1. CdS(112̄0) (space group R3m), 8.2-Å-thick slab: DFT-LDA electron affinity (EA) 4.59 eV [observed: CdS (P63mc): electron affinity = 4.5 eV (n-type)]
2. ordered YIn₀.₅Al₀.₅N₂ (space group Pm), neutral N vacancy (V_{N}) (site 4 of 4), 32-atom supercell, elemental reference states: DFT (PBEsol) E_form 2.13 eV
3. Hg2SeTe (space group I-42d), (110) surface, 9.0 Å film: HSEsol E_vac − E_VBM 5.60 eV
4. CaTi2WO8 (space group C2/m), (100) surface, 10.5 Å film: DFT-LDA (remark: doubtful: it includes the strain energy of another functional's geometry) surface energy σ 0.77 J m-2
5. Sr3In8Sn3 (space group C2/m), neutral Sn vacancy (10-fold site), 28-atom cell, from the pure elements: r2SCAN meta-GGA (remark: doubtful: it includes the strain energy of another functional's geometry) E_form -0.22 eV
6. pyrite-type SiN₂, Ru substitutional on Si (Ru_{Si}), doped with 25% ruthenium: r2SCAN meta-GGA lattice parameter a 4.557 Å, avg. dopant–NN distance (6 neighbors) 2.015 Å, volume change per atom 8.098 %
7. CeAl (space group Cmcm): HSE06 hybrid DFT average DOS within approximately ±0.2 eV of the Fermi level 0.293 states/eV per atom, spin polarization around the Fermi energy 22.20 %, largest atomic spin magnetic moment 0.968 Bohr magnetons [observed: ordered moment = 1.72 μB (polycrystal, for Ce, neutron scattering)]
8. ordered In₀.₅Al₀.₅N (space group Pmn2₁), neutral N vacancy (V_{N}) (site 3 of 4), 32-atom simulation cell: HSE06 hybrid DFT (remark: doubtful) total spin magnetic moment of the cell 1 Bohr magnetons
9. ThIrSi₃(100) (space group I4mm), 8.5-Å-thick slab: PET-OMat-S (machine-learned potential) surface energy σ 1.28 J m-2
10. LaPdZnGa₂ (space group I4̄m2): r2SCAN meta-GGA average DOS within approximately ±0.2 eV of the Fermi level 0.619 states/eV per atom
11. TaTi₄C₅(001) (space group I4/m), 6.5-Å-thick slab: r2SCAN meta-GGA average DOS within approximately ±0.2 eV of the Fermi level 0.182 states/eV per atom
12. CaRuB(100) (space group P4/nmm), 9.9-Å-thick slab: r2SCAN+SOC surface energy σ 1.39 J m-2
13. Sr₂PtZn (space group P2₁/m): HSE06 hybrid DFT average DOS within approximately ±0.2 eV of the Fermi level 0.437 states/eV per atom
14. BaZnBiSb(100) (space group I4/mmm), 4.5-Å-thick slab: HISS E_vac − E_VBM 4.67 eV
15. Zr₂WTiTe₈ (space group P1̄): OFR2 average DOS within approximately ±0.4 eV of the Fermi level 0.548 states/eV per atom
16. alpha-NbO₂ (space group I4₁/a), neutral O vacancy (V_{O}) (site 4 of 4), 48-site supercell, μ_Nb at the Nb-rich limit: PET-MAD-S 1.6 (machine-learned potential) E_form 2.24 eV
17. KNaSmNbO₅(100) (space group P4/nmm), 11.3-Å-thick slab: DFT (PBEsol) largest atomic spin magnetic moment 4.994 Bohr magnetons
18. Ba₄IrCuZn₂ (space group P6̄m2), neutral Cu vacancy (V_{Cu}), 32-atom simulation cell: optPBE-vdW average DOS within approximately ±0.4 eV of the Fermi level 0.825 states/eV per atom
19. TaPd₃ (space group Pmmn): MS-PBEl average DOS within approximately ±0.2 eV of the Fermi level 0.514 states/eV per atom
20. AgBiF5 (space group C2/c), Au substituting for Ag, 1 in 4: DFT (PBEsol) lattice parameter a 9.255 Å, unit-cell parameter b 7.801 Å, c-axis lattice parameter 7.519 Å, avg. dopant–NN distance (4 neighbors) 1.957 Å, volume change per atom 2.623 %
21. Ti4Fe (space group I4/m), (101) surface, 11.0 Å film: DFT-LDA work function Φ 3.23 eV
22. HoCuPb (space group P63mc): HSE06 hybrid DFT computed energy band gap 0.00 eV
23. La₂NSeF(110) (space group C2/m), 15.1-Å-thick slab: r2SCAN+SOC (remark: doubtful: it includes the strain energy of another functional's geometry) surface energy σ 0.90 J m-2
24. IrNi₂ (space group I4/mmm): DFT (PBEsol) E_form 0.06 eV atom⁻¹
25. Nb₅In₂(100) (space group C2/m), 9.9-Å-thick slab: HISS (remark: doubtful: it includes the strain energy of another functional's geometry) surface energy σ 2.24 J m-2
26. Tl₂SeBr₆ (space group I4/m), neutral antisite Se on the Br sublattice (Se_{Br}) (site 1 of 2), 36-atom simulation cell: r2SCAN+rVV10 total spin magnetic moment of the cell 1 Bohr magnetons, largest atomic spin magnetic moment 0.442 Bohr magnetons
27. Ni₃ZnAl₂(110) (space group P4/mmm), 6.1-Å-thick slab: HSE06 hybrid DFT work function Φ 4.82 eV
28. ordered HfS₀.₂₅SeTe₀.₇₅ (space group P1), neutral Hf vacancy (V_{Hf}) (next to 2 S and 4 Se), 24-atom simulation cell: HSE06+D3(BJ) (remark: doubtful: the cell, or its vacuum, may be too small for this result) average DOS within approximately ±0.4 eV of the Fermi level 0.255 states/eV per atom
29. ordered Ga₀.₅Al₀.₅P₀.₅As₀.₅ (space group P3m1): DFT (PBEsol) atomic volume 21.5 Å^3/atom
30. Mg2Mo3O8 (space group P63mc), Fe substituting for Mg (4-fold site), 1 in 4: HSE06 hybrid DFT total spin magnetic moment of the cell 4 Bohr magnetons
31. Nb₂Pt₉Al (space group P4/mmm), neutral Pt vacancy (V_{Pt}) (site 3 of 4), 24-atom supercell, elemental reference states: HSE06 hybrid DFT (remark: doubtful: it includes the strain energy of another functional's geometry) E_form 2.31 eV
32. ordered Cd₀.₂Hg₀.₂Mg₀.₁Zn₀.₅Se (space group Pm): DFT (PBEsol) (remark: doubtful) optical constant k at λ = 589 nm 0.402